FeTaP2I2 (P-6m2, #187), (0001)-plane biaxial strain: +1.6% by PBE+D3(BJ) => unit-cell parameter a 3.485 Å, c-axis length 11.98 Å, volumetric mass density 7.281 g/cm^3, mean NN distance 2.537 Å, d_min(Fe–first shell) 2.298 Å, longest Fe bond length in the first coordination shell 2.298 Å
In2Ga6Se5S3 (P3m1, #156), (0001)-plane biaxial strain: -1.5% by r²SCAN+D3(BJ) => unit-cell parameter a 3.691 Å, c-axis length 32.46 Å, volumetric mass density 4.938 g/cm^3, mean NN distance 2.443 Å, d_min(Ga–first shell) 2.361 Å, longest Ga bond length in the first coordination shell 2.609 Å
Cu3Au-type MnNi3 by DFT-PBE => unit-cell parameter a 3.567 Å, volumetric mass density 8.450 g/cm^3, mean NN distance 2.522 Å; vs measured: a = 3.58 Å (cP4)
cubic WO3, uniaxial strain ∥ [111]: +2.4% by DFT-PBE => unit-cell parameter a 3.836 Å, volumetric mass density 6.823 g/cm^3, mean NN distance 1.918 Å, d_min(W–first shell) 1.918 Å, longest W bond length in the first coordination shell 1.918 Å, mean transverse strain ε_trans -0.866 %; vs measured: unstrained WO3 (Pm-3m): a = 3.772 Å (powder); unstrained WO3 (monoclinic, P21/c): density = 7.2 g/cm³
TaNbO5 (Pm, #6), (001)-plane biaxial strain: +0.8% by DFT-PBEsol => unit-cell parameter a 3.869 Å, lattice parameter b 3.884 Å, c-axis length 6.754 Å, volumetric mass density 6.038 g/cm^3, mean NN distance 1.933 Å, d_min(Nb–first shell) 1.871 Å
Ir2PtPdSi4 (Pm, #6), (001)-plane biaxial strain: -3.6% by DFT-PBEsol => unit-cell parameter a 5.227 Å, lattice parameter b 3.397 Å, c-axis length 6.235 Å, volumetric mass density 11.97 g/cm^3, mean NN distance 2.385 Å, d_min(Pt–first shell) 2.380 Å
MnFePtNi9 (Amm2, #38), uniaxial strain ∥ [100]: +4.5% by DFT-PBEsol => unit-cell parameter a 3.684 Å, lattice parameter b 4.935 Å, c-axis length 14.80 Å, volumetric mass density 10.30 g/cm^3, mean NN distance 2.425 Å, d_min(Ni–first shell) 2.394 Å
Nb3W4 (Cm, #8) by DFT-PBE => unit-cell parameter a 18.56 Å, lattice parameter b 4.567 Å, c-axis length 2.793 Å, volumetric mass density 14.30 g/cm^3, mean NN distance 2.759 Å, β (conventional cell) 95.76 degrees